Formula  Space group  Case  Method  Remark  Result  experimental value
rhombohedral Nb₁₇FeS₁₈  R3m, no. 160  -  GGA-PBEsol  -  DOS within ~0.4 eV of EF 0.541 states/eV per atom  -
Hf2TiWNi2Si6  Cm  -  OFR2  doubtful: it includes the strain energy of another functional's geometry  ΔEf -0.43 eV per atom  -
monoclinic K₂Li₂HfSe₄  C2/m, no. 12  -  GGA-PBEsol  -  B0 34 GPa  -
monoclinic CoPtCu₃  Cm, no. 8  -  EAM (force field)  -  Voigt–Reuss–Hill shear modulus 46.41 GPa; isotropic Young's modulus in the Voigt–Reuss–Hill (VRH) scheme 125.8 GPa; Poisson's ratio from the Hill-averaged bulk and shear moduli 0.355; polycrystalline longitudinal elastic wave velocity vl 4.117 km/s; transverse wave speed cT in a polycrystalline solid 1.951 km/s; Debye temperature ΘD from the average sound velocity 284.6 K  -
orthorhombic Ag₂SiSeTe₂  Cmc2₁, no. 36  -  GW (G0W0@r2SCAN)  -  calculated electronic band gap 1.16 eV  -
trigonal RbSe  P31m, no. 157  Bi dopant on a Se site (site 2 of 2), 1 in every 18 substituted  mTASK  -  total spin moment per cell 1.003 μ_B; largest local magnetic moment (spin contribution) 0.344 μ_B  -
monoclinic LiFeAl₂O₆  C2/m, no. 12  Mn dopant on a Fe site, 1 in every 5 substituted  r2SCAN+rVV10  not the ground state  total spin moment per cell 14 μ_B; largest local magnetic moment (spin contribution) 2.562 μ_B  -
cubic Nb₆PtAl  Pm-3, no. 200  Sn dopant on an Al site, 1 in every 4 substituted  HSE06  -  ΔE_sub 0.27 eV  -
PtPd3Te8  C2/m  -  r2SCAN+D3(BJ)  -  length of lattice vector a 10.34 Å; lattice parameter b 8.088 Å; cell parameter along the c axis 8.676 Å; ρ_calc 8.702 g/cm3; mean nearest-neighbour distance 2.698 Å; lattice angle β of the conventional cell 126.1 degrees  -
InGeTe3  R-3  sheet, 2 layers  HSE06+D3  -  calculated electronic band gap 1.47 eV  -
orthorhombic Mn₃FePt₂Ni₆  Pmm2, no. 25  neutral Mn-on-Pt antisite defect (next to 1 Fe, 3 Mn and 8 Ni), calculated in a cell of 24 atoms  GGA-PBEsol  -  mean outward displacement of first-shell atoms from the defect site -0.020 Å; max. displacement of host atoms 0.053 Å  -
rhombohedral TeSe₂  R-3m, no. 166  freestanding sheet, 2 layers thick  TPSS  doubtful: the reference from which the result counts may be unsound  electron affinity (EA) 5.16 eV  -
triclinic Hf₈AlGa₃S₂  P1, no. 1  -  PET-OMAD-S (machine-learned potential)  -  B0 121 GPa  -
rhombohedral ScGaN₂  R-3m, no. 166  neutral Ga vacancy, calculated in a cell of 28 atoms  r²SCAN  doubtful: the moment doesn't fit the electron count, so bands are partly filled on this k-mesh  total spin moment per cell 1.607 μ_B; largest local magnetic moment (spin contribution) 0.178 μ_B  -
orthorhombic MnNiGe  Pnma, no. 62  -  LDA  -  DOS within ~0.4 eV of EF 0.501 states/eV per atom; spin polarisation near the Fermi level -31.90 %; largest local magnetic moment (spin contribution) 3.344 μ_B  -
orthorhombic Cr₅MnRh₆  Cmmm, no. 65  Cu dopant on a Cr site (site 3 of 3), 1 in every 15 substituted  GGA-PBEsol  not the ground state; doubtful  DOS within ~0.4 eV of EF 1.050 states/eV per atom; total spin moment per cell 0.070 μ_B; largest local magnetic moment (spin contribution) 2.775 μ_B; spin polarisation near the Fermi level 11.11 %  -
scheelite-type ScVO₄  I4₁/a, no. 88  -  evGW0@r2SCAN  -  calculated largest gap near EF 4.732 eV; calculated E_LUMO − E_HOMO 4.732 eV  ScVO4 (I41/amd): optical gap 3.49 eV (77 K, lowest band of the luminescence excitation spectrum)
tetragonal Sc₅GeS₄  I4/m, no. 87  -  optB86b-vdW  -  DOS within ~0.2 eV of EF 0.455 states/eV per atom  -
tetragonal ZrTiNbN₃  I4mm, no. 107  (110) slab, 8.8 Å thin film  r²SCAN  -  DOS within ~0.2 eV of EF 0.376 states/eV per atom  -
trigonal Ca₂CdI₆  P-31m, no. 162  freestanding sheet, 2 layers thick  r2SCAN+rVV10  -  electron affinity (EA) 3.71 eV  -
tetragonal BeCd₂SeTe₂  I-4m2, no. 119  (100) slab, 4.2 Å thin film  MS0  -  surface energy per unit area 0.24 J/m^2  -
tetragonal TiTaSn₄  I4/mcm, no. 140  neutral Sn self-interstitial, calculated in a cell of 24 atoms  r²SCAN  -  max. displacement of host atoms 1.217 Å  -
tetragonal LaCu₃Ga₄  P4/mmm, no. 123  neutral interstitial H atom, calculated in a cell of 32 atoms  r²SCAN  -  DOS within ~0.4 eV of EF 0.398 states/eV per atom  -
tetragonal HfNb₂CN₂  I4mm, no. 107  -  PET-OMat-S (machine-learned potential)  -  wavenumber of the lowest-lying optical phonon at the Brillouin zone centre (negative if imaginary) 119.0 cm^-1  -
tetragonal MgNiSi  P4/nmm, no. 129  neutral Si-on-Mg antisite defect, 48-atom simulation cell, with respect to the elemental phases  MS-B86bl  doubtful: it includes the strain energy of another functional's geometry  ΔEf 0.90 eV  -
TaPd  P4/nmm  (110) surface, 4.6 Å film  r²SCAN  -  calculated electronic band gap 0.00 eV  -
rhombohedral Ni₂CuAl₄  R3m, no. 160  (11-20) slab, 6.9 Å thin film  LDA  -  DOS within ~0.2 eV of EF 0.553 states/eV per atom  -
CaRh2GaGe  I4mm  Zn substituting for Ga, 1 in 5  GGA-PBEsol  -  DOS within ~0.4 eV of EF 0.418 states/eV per atom  -
trigonal Sc₃PdCu₈  P3m1, no. 156  -  r2SCAN+SOC  -  DOS within ~0.4 eV of EF 0.575 states/eV per atom  -
Ta2Mo5  I4/mmm  (101) surface, 9.4 Å film  PET-MAD-S 1.6 (machine-learned potential)  -  surface energy per unit area 3.35 J/m^2  -
Sn2Ge3S2Se3  Cm  (010) surface, 5.9 Å film  HSE06  -  calculated smallest valence-to-conduction band gap at the same k-point 0.928 eV  -
rhombohedral Rh₃Cu₅  R-3m, no. 166  neutral Cu vacancy (site 1 of 3), supercell of 32 atoms, under copper-rich conditions  GGA-PBEsol  -  ΔEf 1.85 eV  -